Crystal & Space group & Case & experiment & Method & V/N [Å³/atom] \\
\hline
Ra3PtI4 & P63/m & - & - & r²SCAN+rVV10 & 41.6 \\
Fe$_3$(OH)Cl$_5$ & Cm, No. 8 & - & - & r²SCAN+rVV10 & 18.0 \\
osmium diantimonide & Pa$\bar{3}$, No. 205 & - & OsSb2 (Pnnm): volume 21.26 Å³/atom (diffraction) & PBE & 22.9 \\
CrVF$_5$ & C2/c, No. 15 & - & - & r²SCAN+U & 13.1 \\
Cd$_2$AlPN$_4$ & I$\bar{4}$, No. 82 & - & - & r²SCANh & 11.9 \\
RhTe$_4$ & P2$_1$/c, No. 14 & - & - & r²SCAN+rVV10 & 26.6 \\
wurtzite manganese monoxide & - & - & volume 13.26 Å³/atom (diffraction) & PBE+U & 13.9 \\
BaCrCl4 & I4/mcm & - & - & r²SCAN+U+rVV10 & 28.0 \\
Ta$_3$Co & Pm$\bar{3}$n, No. 223 & - & - & PBE & 16.4 \\
strontium metaphosphate & C222$_1$, No. 20 & - & SrP2O6 (P21/c): volume 13.76 Å³/atom (diffraction) & r²SCAN & 14.1 \\
GdWO$_4$Cl & C2/m, No. 12 & - & - & r²SCAN+rVV10 & 17.7 \\
RbEuAu$_3$ & Imm2, No. 44 & - & - & r²SCAN & 26.9 \\
SrIr$_2$GeAs & P4/nmm, No. 129 & - & - & r²SCAN & 19.5 \\
SrZn$_2$P$_2$ & Pnma, No. 62 & - & - & r²SCAN & 20.0 \\
Nb$_4$CoSi & P4/mcc, No. 124 & - & - & r²SCAN & 15.9 \\
Na$_3$Mn$_2$Sn$_2$S$_8$ & P2, No. 3 & - & - & PBE & 26.0 \\
NaAu$_3$Te$_2$ & P$\bar{3}$m1, No. 164 & - & - & HSEsol & 30.1 \\
Ti$_6$O$_2$S & P6$_3$/mmc, No. 194 & no spin & - & PBE & 13.5 \\
Fe2Ti3Ta2O13 & Pm & - & - & PBE & 12.2 \\
LiAlS2 & F-43m & - & - & r²SCAN & 19.6 \\
Mg2NiSi & P63/mmc & - & - & PBE & 16.0 \\
Y$_4$Zr$_3$O$_{12}$ & P$\bar{1}$, No. 2 & - & - & r²SCAN & 13.3 \\
Ba$_2$MnTcO$_6$ & Pmn2$_1$, No. 31 & - & - & r²SCAN+U & 14.5 \\
Mn$_2$TiO$_5$ & Cmc2$_1$, No. 36 & - & - & r²SCAN+U & 11.5 \\